Computed values

CsCl-type LiHg was studied in r2SCAN, where its DOS within ~0.2 eV of EF equals 0.292 states/eV per atom and its average band velocity magnitude at EF equals 12.22 10⁵ m/s.
ZnNiBi2 (space group P-3m1) was studied in vdW-DF-C09, where its lowest zone-centre optic mode frequency (negative when imaginary) equals 84.04 cm⁻¹.
PtAl2 (space group I4/mmm, No. 139) (-3% (001) biaxial strain, out-of-plane dimension fixed) was studied in PET-OMat-S (machine-learned potential) (remark: without LO-TO splitting), where its highest phonon wavenumber at q = 0 (without LO–TO splitting) equals 446 cm⁻¹.
Within rev-vdW-DF2, BP (space group P-6m2, No. 187) is found to have an elastic stiffness c33 of 27.60 GPa and an elastic stiffness c44 of 6.40 GPa.
Cu2CoSnSe4 (space group Fmm2, No. 42) (under an applied pressure of 1.5 GPa) was studied in HSEsol, where its net spin moment equals 0.00 Bohr magnetons per atom.
Within r2SCAN, an isolated sheet of SnSe2 is found to have a mean 2D Young's modulus of 64.18 N/m.
Within GFN1-xTB (tight binding), ordered W0.875Mo0.125 (space group P-4m2, No. 115) (+1% strain applied along the [110] axis) is found to have a strain energy per atom of 0.833 meV/atom and a σ_uniaxial (tensile > 0) of 1.385 GPa.
Au3Cu3In2Sn (space group P3m1, No. 156) was studied in SevenNet-0 (machine-learned potential) (remark: doubtful: it relaxed to a cell whose proportions differ from the given one's by over 8%), where its bulk elastic modulus equals 69 GPa.
Within PBEsol+D3(BJ), InGa2AlSe6 (space group Cm) is found to have an electron effective mass m* of 0.16 m0.
La2FeScO6 (space group P4/mmm) was studied in PBEsol, where its net spin moment equals 0.23 Bohr magnetons per atom.
Sr2GaAsN4 (space group P4mm) was studied in PET-OMat-S (machine-learned potential), where its G_Hill equals 35.84 GPa, its VRH-averaged elastic modulus E equals 96.49 GPa, its elastic stiffness c11 equals 143.3 GPa, its elastic stiffness c12 equals 138.0 GPa, its elastic stiffness c13 equals 49.05 GPa and its elastic stiffness c33 equals 185.8 GPa.
Within TPSS, Fe3Au3O8 (space group R32, No. 155) ((0001) plane strained biaxially by -3%) is found to have a DOS within ~0.4 eV of EF of 0.488 states/eV per atom, a spin polarization near the Fermi level of -55.32 % and a maximum spin magnetic moment on a single atom of 2.416 Bohr magnetons.
Within r2SCAN0, Hf2PtNiGe2 (space group P-4m2) (+2% biaxial strain in the (001) plane, other dimensions held) is found to have a calculated Eg^dir of 1.666 eV.
A sheet of PbSe (on the lattice of SnSe) was studied in PBE, where its ionization energy equals 4.28 eV.
LuAu2In (space group Fm-3m, No. 225) was studied in PBEsol, where its DOS within ~0.2 eV of EF equals 0.397 states/eV per atom and its average band velocity magnitude at EF equals 9.068 10⁵ m/s.
Within PBE+U, LiCoMn3O8 (space group R-3m, No. 166) is found to have a formation energy per atom of -1.80 eV per atom.
Within PBEsol, Cr3Si-type Nb3Si (under an applied pressure of 8 GPa) is found to have an average volume per atom of 15.6 A^3/atom. Experimentally, Nb3Si (Pm-3m) at ambient pressure has a volume of 18.79 Å³/atom (diffraction).
Within PBE, ScSbSe3 (space group Immm, No. 71) is found to have a density ρ of 5.242 g cm⁻³, an avg. NN distance rNN of 2.743 Å, a lattice parameter along the a axis of 3.931 Å, a length of lattice vector b of 5.727 Å, a lattice constant c of 22.72 Å and a ⟨dNN⟩ (Sc site, 6-fold coordination) of 2.793 Å.
Within SevenNet-l3i5 (machine-learned potential), BaCaZr2O6 (space group P4/mmm, No. 123) is found to have an average volume per atom of 14.9 A^3/atom.
Within rVV10, PbSeO3 (space group P21/m, No. 11) is found to have a lowest zone-centre optic mode frequency (negative when imaginary) of 50.07 cm⁻¹.
Within PBE, Hf2Zr2C3N (space group R-3m, No. 166) is found to have a DOS within ~0.2 eV of EF of 0.169 states/eV per atom.
Ti3Nb2C2N3 (space group R3m) (+2.25% biaxial strain in the (0001) plane, other dimensions held) was studied in PBE, where its DOS within ~0.2 eV of EF equals 0.423 states/eV per atom, its strain energy per atom equals 19.49 meV/atom and its mean biaxial stress (tension positive) equals 13.17 GPa.
Within PBE, Sr4AgCuO8 (space group C2/m, No. 12) ((001) plane strained biaxially by -4.5%) (remark: doubtful) is found to have a DOS within ~0.4 eV of EF of 0.305 states/eV per atom.
MoSn2S3Se3 (space group P3m1, No. 156) was studied in rev-vdW-DF2, where its formation energy per atom equals -0.39 eV per atom.
LiCu7O4 (space group P2/m, No. 10) was studied in PBEsol, where its formation energy per atom equals -0.59 eV per atom.
Within PBE+D3(BJ), Al4Te2SeS (space group P3m1, No. 156) ((0001) plane strained biaxially by -1.6%) is found to have a lattice parameter along the a axis of 3.798 Å, a lattice constant c of 16.64 Å, a density ρ of 3.788 g cm⁻³, an avg. NN distance rNN of 2.504 Å, a minimum distance from Se to its nearest neighbors of 2.472 Å and a largest Se–ligand distance in the first coordination shell of 2.472 Å.
ordered In0.75Ga0.25As (space group R3m, No. 160) was studied in rev-vdW-DF2, where its average volume per atom equals 28.3 A^3/atom.
GaAlB2N4 (space group P3m1, No. 156) (under an applied pressure of 8 GPa) was studied in PBEsol, where its DOS within ~0.2 eV of EF equals 0.366 states/eV per atom.
Within HSE06@PBE, an isolated sheet of GaS (in-plane uniaxial ε = +1%, ⊥ shortest lattice translation, other dimensions kept constant) is found to have a calculated energy gap of 3.10 eV.
LiIn7 (space group P-6m2, No. 187) was studied in LDA, where its calculated energy gap equals 0.00 eV.
Within PBEsol, Nd2ZnTiO6 (space group P4/mmm, No. 123) is found to have a net spin moment of 0.63 Bohr magnetons per atom.
Sc2InGaO6 (space group R3, No. 146) was studied in PBEsol, where its calculated Eg^dir equals 3.250 eV.